DFT results

We ran DFT-PBEsol on Mo4NbZr (space group P-3m1) (in the WNbMo4 lattice) (remark: without LO-TO splitting) and found that its ω_max(Γ) is 292 1/cm.
We ran DFT (r2SCAN) on Cd3MgO4 (space group Cmmm) and found that its cell volume per atom is 12.3 Å^3/atom.
We ran CHGNet 0.3.0 (machine-learned potential) on ZnO (space group F-43m) (-1.6% uniaxial strain along [110]) and found that its lowest zone-centre optic mode frequency (negative when imaginary) is 333.0 1/cm.
We ran vdW-DF3-opt2 on Cd2Al2Se3Te2 (space group P-3m1) (on the lattice of Mg2Al2Se3Te2) (remark: without LO-TO splitting) and found that its ω_max(Γ) is 455 1/cm.
We ran SevenNet-l3i5 (machine-learned potential) on KTaF6 (space group Fm-3m) and found that its lowest zone-centre optic mode frequency (negative when imaginary) is -34.49 1/cm.
When Fe6GeZn (space group P4/mmm) is calculated with SevenNet-0 (machine-learned potential) (remark: without LO-TO splitting), the ω_max(Γ) is 227 1/cm.
When MgCd3Se3S (space group R3m) is calculated with DFT (LDA), the effective mass of electrons is 0.10 m₀.
When Ag2S3Si (space group Cmc21) is calculated with MACE-MPA-0 (machine-learned potential) (remark: without LO-TO splitting), the ω_max(Γ) is 541 1/cm.
When CsS2Y (space group R-3m) is calculated with hybrid DFT (HSE06), the calculated minimum vertical band gap is 3.698 eV.
We ran DFT (r2SCAN) on As2B3Sb (space group Imm2) (biaxial ε_∥ = -1.2%, (010) plane) and found that its longest B bond length in the first coordination shell is 2.265 Å and its out-of-plane strain normal to (010) is 0.372 %.
When AuBiF4 (space group I41/amd) is calculated with DFT (r2SCAN), the m_h* (harmonic average over directions) is 6.090 m₀.
We ran DFT (r2SCAN) on Pb3S4Sn (space group C2/m) (biaxially strained by +1.5% in the (001) plane, cell otherwise fixed) and found that its lowest zone-centre optic mode frequency (negative when imaginary) is -74.54 1/cm.
When CuZnZr (space group P-6m2) is calculated with hybrid DFT (HSE06), the density of states N(E) averaged over approximately E_F ± 0.2 eV is 0.524 states/eV per atom and the Fermi-surface average of v_F is 4.622 10⁵ m/s.
We ran DFT-PBEsol on CrPt4V (space group Pmmm) (uniaxial [010] strain of +1.5%) (remark: without LO-TO splitting) and found that its ω_max(Γ) is 244 1/cm.
When CoCs2Pd2S4 (space group Fmmm) is calculated with DFT (r2SCAN), the heat of formation is -0.89 eV atom⁻¹.
When Se2Sn (space group I4/mcm) is calculated with optB88-vdW, the cell volume per atom is 26.3 Å^3/atom. Measurements on Se2Sn (P-3m1) find a volume of 25.73 Å³/atom (diffraction).